Computed values

Calculations on SiGe3N4O2 [P1] with SevenNet-0 (machine-learned potential) yield an atomic volume of 13.7 Å^3/atom.
With SevenNet-l3i5 (machine-learned potential), we obtain for YScAl2N4 [Cmmm] an atomic volume of 11.2 Å^3/atom.
Calculations on AlO6ScY2 [#146] with PBEsol yield an atomic volume of 11.4 Å^3/atom.
With PBE, we obtain for wurtzite aluminum antimonide an atomic volume of 30.2 Å^3/atom. In experiments on AlSb (F-43m), the volume is 28.86 Å³/atom (diffraction).
With PET-OMat-S (machine-learned potential), we obtain for HfWO4 [Cmmm] (remark: doubtful: it relaxed to a cell whose proportions differ from the given one's by over 8%) an atomic volume of 12.6 Å^3/atom.
With PBEsol, we obtain for ZnCdSe2 [R3m] an atomic volume of 25.2 Å^3/atom.
Calculations on C2NbTi [#123] with SevenNet-l3i5 (machine-learned potential) yield an atomic volume of 10.9 Å^3/atom.
With PBEsol, we obtain for Co5NiPt2 [#71] an atomic volume of 11.8 Å^3/atom.
With PBEsol, we obtain for 2H-silicon carbide an atomic volume of 10.4 Å^3/atom. In experiments on it, the volume is 10.34 Å³/atom (diffraction).
With PBE, we obtain for GeMoSi [#65] an atomic volume of 14.5 Å^3/atom.
Calculations on HfNbS4 [#10] with PBE+D3(BJ) yield an atomic volume of 19.7 Å^3/atom.
Calculations on HfNCl [Pmmn] with PBE+D3(BJ) yield an atomic volume of 19.3 Å^3/atom.
Calculations on ordered CdSe0.75Te0.25 [#8] with PBE yield an atomic volume of 31.4 Å^3/atom.
Calculations on GaB2As3 [Cmc21] with PBEsol yield an atomic volume of 16.2 Å^3/atom.
With PBEsol, we obtain for In2O9Sc4 [#8] an atomic volume of 11.4 Å^3/atom.
With PBE, we obtain for Bi3Fe2NiS8 [#160] (remark: doubtful) an atomic volume of 22.3 Å^3/atom.
Calculations on BeF2 [P6222] with PBEsol yield an atomic volume of 12.3 Å^3/atom. Experimentally, it has a volume of 12.43 Å³/atom (diffraction).
Calculations on AgCl6CsKSb [#216] with PBEsol+D3 yield an atomic volume of 28.3 Å^3/atom.
With SevenNet-0 (machine-learned potential), we obtain for ordered Hf0.25Zr0.75Mn2 [#156] an atomic volume of 14.4 Å^3/atom.
Calculations on aluminum arsenide with PET-MAD-S 1.6+D3(BJ) (machine-learned potential) yield an atomic volume of 22.6 Å^3/atom. When it is measured, the volume is 22.67 Å³/atom (diffraction).
With SevenNet-0 (machine-learned potential), we obtain for ordered Ba0.5Ca0.5PbTi2O6 [#38] an atomic volume of 13.9 Å^3/atom.
With PBE, we obtain for C3NbTa2 [#164] an atomic volume of 11.2 Å^3/atom.
Calculations on InGaZnO4 [Imma] with r2SCAN+D4 yield an atomic volume of 11.4 Å^3/atom.
With PBEsol, we obtain for Ag3InS2 [#72] an atomic volume of 24.2 Å^3/atom.
Calculations on LiCuBr2 [Pmn21] with PBEsol yield an atomic volume of 23.0 Å^3/atom.
With r2SCAN+rVV10, we obtain for ordered Mg0.25Cd0.5Zn0.25O [#38] an atomic volume of 14.4 Å^3/atom.
With PBEsol, we obtain for AlInO4Zn [#74] an atomic volume of 11.1 Å^3/atom.
Calculations on In2GaAlP4 [Pmm2] with GFN1-xTB (tight binding) yield an atomic volume of 23.8 Å^3/atom.
Calculations on Ba2PbTi3O9 [P3m1] with MACE-MPA-0 (machine-learned potential) yield an atomic volume of 13.3 Å^3/atom.
With PBE, we obtain for AlInN3Sc [#11] an atomic volume of 11.0 Å^3/atom.
Calculations on Li3N [P6/mmm] with PBEsol yield an atomic volume of 10.9 Å^3/atom. In the lab, it shows a volume of 11.36 Å³/atom (diffraction).
With PET-OMAD-S+D3(BJ) (machine-learned potential), we obtain for epsilon-cobalt monosilicide an atomic volume of 10.2 Å^3/atom.